Simulation summary

PBEsol run on ferroelectric lithium tantalate (R3c), +1.5% [0001] uniaxial strain (remark: without LO-TO splitting) finished: top zone-centre optical mode = 897 cm^-1
r2SCAN run on A15 Cr3Pt (Pm-3n), at 4.5 GPa (remark: without LO-TO splitting) finished: top zone-centre optical mode = 264 cm^-1
r2SCAN run on CuGa2AsTe2 (I-4m2) (remark: without LO-TO splitting) finished: top zone-centre optical mode = 249 cm^-1
LDA run on LiNbPtCd (F-43m) (remark: without LO-TO splitting) finished: top zone-centre optical mode = 416 cm^-1
r2SCAN run on Ca6MgCd3In2 (I4mm) (remark: without LO-TO splitting) finished: top zone-centre optical mode = 209 cm^-1
PBEsol run on AlB3As4 (R3m), at a pressure of 8 GPa (remark: without LO-TO splitting) finished: top zone-centre optical mode = 714 cm^-1
r2SCAN run on Sr2Sc3InO8 (Cm), +2.25% biaxial strain in the (100) plane, other dimensions held (remark: without LO-TO splitting) finished: top zone-centre optical mode = 617 cm^-1
PBEsol run on Ti2W3C2N3 (P-6m2) (remark: without LO-TO splitting) finished: top zone-centre optical mode = 745 cm^-1
PBEsol run on La2PdZnAs2O2 (P-4m2) (remark: without LO-TO splitting) finished: top zone-centre optical mode = 419 cm^-1
PET-MAD-S 1.6 (machine-learned potential) run on Cd3HgTe4 (Pmm2) (remark: without LO-TO splitting) finished: top zone-centre optical mode = 146 cm^-1
r2SCAN run on WP2 (Cmc21), -1% biaxial strain in the (100) plane (remark: without LO-TO splitting) finished: top zone-centre optical mode = 560 cm^-1 [experiment: unstrained WP2 (Cmc21): highest zone-centre phonon = 550 cm⁻¹ (single crystal, Raman scattering)]
PBEsol run on WMoSn (I4/mmm), +1% biaxial strain in (001), no Poisson relaxation (remark: without LO-TO splitting) finished: top zone-centre optical mode = 245 cm^-1
MACE-MPA-0 (machine-learned potential) run on Lu4Ir2AgAuC2 (I4/mmm), strained +1.12% in shear between [100] and [001] (remark: without LO-TO splitting) finished: top zone-centre optical mode = 905 cm^-1
PBEsol run on ditungsten nitride (P63/mmc), (0001) plane strained biaxially by +1.6% (remark: without LO-TO splitting) finished: top zone-centre optical mode = 561 cm^-1
r2SCAN run on Pb2Hg4Se3S3 (P1), +1% biaxial strain in the (001) plane (remark: without LO-TO splitting) finished: top zone-centre optical mode = 265 cm^-1
PBEsol run on InGa3P2Sb2 (P-4m2), -3% biaxial strain in the (001) plane, other dimensions held (remark: without LO-TO splitting) finished: top zone-centre optical mode = 346 cm^-1
PBEsol run on Ca2RhAgGa (Imm2) (remark: without LO-TO splitting) finished: top zone-centre optical mode = 236 cm^-1
r2SCAN run on Pb3Ge5 (Amm2), +1.5% biaxial strain in the (010) plane (remark: without LO-TO splitting) finished: top zone-centre optical mode = 231 cm^-1
PBEsol run on MnVCo6Si4 (C2/m), fixed MnVCo6Ga4 cell (remark: without LO-TO splitting) finished: top zone-centre optical mode = 333 cm^-1
r2SCAN run on Nb2WCN2 (Amm2), strained +4.5% in shear between [010] and [001] (remark: without LO-TO splitting) finished: top zone-centre optical mode = 638 cm^-1
r2SCAN+D3(BJ)-ATM run on LiAgGa2S4 (I-4) (remark: without LO-TO splitting) finished: top zone-centre optical mode = 373 cm^-1
vdW-DF3-opt2 run on La2SSeH2 (P-3m1) (remark: without LO-TO splitting) finished: top zone-centre optical mode = 1054 cm^-1
PET-MAD-S 1.6 (machine-learned potential) run on HfWCu (P4/nmm) (remark: without LO-TO splitting) finished: top zone-centre optical mode = 185 cm^-1
PBEsol run on ScGaAlN3 (I4mm), (110) plane strained biaxially by +4.5% (remark: without LO-TO splitting) finished: top zone-centre optical mode = 650 cm^-1
r2SCAN+D3(BJ) run on ZrTeS4 (P2/m) (remark: without LO-TO splitting) finished: top zone-centre optical mode = 318 cm^-1
r2SCAN run on La2InTe (Cmcm) (remark: without LO-TO splitting) finished: top zone-centre optical mode = 143 cm^-1
PET-OMat-S (machine-learned potential) run on Tl2CdSnTe4 (I-42m) (remark: without LO-TO splitting) finished: top zone-centre optical mode = 171 cm^-1
PBEsol run on KZrPO5 (C2/c), fixed AgZrPO5 cell (remark: without LO-TO splitting) finished: top zone-centre optical mode = 1076 cm^-1
PBEsol run on CaZr2Ir2 (I4/mmm), +3% biaxial strain in (001), no Poisson relaxation (remark: without LO-TO splitting) finished: top zone-centre optical mode = 220 cm^-1
PBEsol run on KBaSeI (P4/mmm) (remark: without LO-TO splitting) finished: top zone-centre optical mode = 152 cm^-1
r2SCAN run on Hg2Be3S5 (R3m) (remark: without LO-TO splitting) finished: top zone-centre optical mode = 653 cm^-1
CHGNet 0.3.0 (machine-learned potential) run on Ti4Cr (I4/m) (remark: without LO-TO splitting) finished: top zone-centre optical mode = 202 cm^-1